Simulation summary

diaspore (aluminum oxyhydroxide) (space group Pnma)
functional: r2SCANh
computed band gap E_g: 7.56 eV

Ba3InS4Cl (space group I4/mcm), structure from r2SCAN with the rVV10 vdW correction
functional: DD-RSH-CAM with spin-orbit coupling
computed band gap E_g: 4.56 eV

LiCAF (space group P-31c)
functional: LAK
computed band gap E_g: 8.59 eV
measured: band gap = 12.65 eV (Li2ZrF6 type)

strontium selenate (space group P2_1/c), using the r²SCAN-relaxed structure
functional: PBE0
computed band gap E_g: 6.72 eV

tetragonal TlSe (space group I4/mcm), on the r2SCAN+rVV10 structure
functional: HSE06 with spin-orbit coupling
computed band gap E_g: 0.44 eV
measured: band gap = 0.74 eV (298 K)

Cs5P5Se12 (space group P-4)
functional: optB88-vdW
computed band gap E_g: 1.21 eV
measured: optical gap = 2.17 eV (approximate, absorption edge)

barite-type potassium perchlorate
functional: HSE06+D3
computed band gap E_g: 8.21 eV
measured: band gap = 6.0 eV (approximate value)

In2BP3O12 (space group P6_3/m), using the r²SCAN-relaxed structure
functional: HSE
computed band gap E_g: 6.04 eV

magnetite (iron(II,III) oxide) (space group Fd-3m)
functional: revPBE
computed band gap E_g: 0.00 eV

Fe2MnGa (space group Fm-3m)
functional: r2SCANh
computed band gap E_g: 0.00 eV

green phase Gd211
functional: HSE
computed band gap E_g: 3.63 eV

zinc-blende ZnSe (space group F-43m), on the r2SCAN structure
functional: HSE
computed band gap E_g: 2.38 eV
measured: band gap = 2.82 eV

neodymium gallate (space group Pnma)
functional: r2SCANh
remark: 4f levels left out
computed band gap E_g: 5.58 eV
measured: band gap = 3.8 eV (single crystal)

indium phosphide, structure from r2SCAN with the rVV10 vdW correction
functional: LC-ωPBE
computed band gap E_g: 5.90 eV
measured: band gap = 1.34 eV (298 K)

CuHg(SeO3)2 (space group P2_1/c), using the r²SCAN-relaxed structure
functional: HSE
computed band gap E_g: 3.89 eV

Sr3Cu2Sc2O5S2 (space group I4/mmm)
functional: HSE06+D3
computed band gap E_g: 3.40 eV
measured: optical gap = 3.1 eV (at an unstated temperature)